Computed values

compound, symmetry, case, method, remark, result, measured
CoFe, #156, "Ni substituting for Co (Ni_Co) (site 2 of 3), doped with 8.33% nickel", GGA-PBEsol, -, lattice parameter along the a axis 2.457 Å; c lattice constant 12.16 Å; mean dopant-site bond length (CN = 12) 2.458 Å; change in cell volume per atom 0.198 %, -
zircon-type LuPO4, -, "(110) surface, 7.2 Å thick film", r²SCAN, -, calculated band-gap energy 5.18 eV, bulk LuPO4 (I41/amd): optical gap = 8.6 eV (host exciton creation energy)
GaAl5N6, Cm, "Ge substituting for Al (site 2 of 5), 1 in 10", GGA-PBE, -, lattice parameter along the a axis 16.43 Å; b-axis lattice constant 3.167 Å; c lattice constant 5.113 Å; mean dopant-site bond length (CN = 4) 2.029 Å; change in cell volume per atom 2.486 %, -
Re3MoO12, #123, "neutral vacancy on the O sublattice (V_O) (site 1 of 4), 32-atom cell, μ_i = μ_i(pure element)", LDA, doubtful: it includes the strain energy of another functional's geometry, defect formation enthalpy ΔH_f 4.41 eV, -
CoAl6, #71, "(010) surface, 9.4 Å thick film", r²SCAN, -, electronic DOS in a window of about ±0.2 eV centered on the Fermi energy 0.478 states/eV per atom, -
ordered Cd0.5Hg0.5S0.5Te0.5, #160, "Ag substituting for Cd (Ag_Cd), on 1 of 7 sublattice sites", LDA, -, energy of substitution 1.16 eV, -
wurtzite ZnO, -, "N substituting for O (N_O), doped with 4.17% nitrogen", GGA-PBE, -, calculated largest E_g near the Fermi energy 0.656 eV; calculated E_LUMO − E_HOMO 0.000 eV, undoped ZnO (P63mc): band gap = 3.2 eV (bulk)
ZrTa2Si6, #21, "(001) surface, 13.4 Å thick film", GGA-PBE, -, avg. NN distance r_NN 2.596 Å; film thickness measured between the outermost atomic centers 11.31 Å; closest atom–atom distance 2.572 Å, -
NbSnS4, #156, "neutral vacancy on the Nb sublattice (V_Nb), 24-atom cell, μ_i = μ_i(pure element)", r2SCAN+D3(BJ), -, defect formation enthalpy ΔH_f 4.81 eV, -
Mo3CP2, #155, -, r²SCAN, -, electronic DOS in a window of about ±0.4 eV centered on the Fermi energy 0.423 states/eV per atom, -
ordered PdSbTe0.25Se0.75, #146, -, GGA-PBE, doubtful: it includes the strain energy of another functional's geometry, heat of formation -0.33 eV/atom, -
ordered In0.5GaAl0.5O3, #146, -, HSEsol, -, calculated largest E_g near the Fermi energy 4.623 eV; calculated E_LUMO − E_HOMO 4.623 eV, -